* Co5NiPt2 (P4/mmm): DFT (r2SCAN) volume per atom 12.1 A^3/atom
* EuBi2O4Cl (P4/mmm): r²SCAN+rVV10 volume per atom 16.8 A^3/atom [expt.: volume 16.82 Å³/atom (diffraction)]
* ZrCu4Cd (No. 216): DFT (PBE) volume per atom 14.8 A^3/atom
* WNi2Ir (No. 63): DFT (r2SCAN) volume per atom 12.7 A^3/atom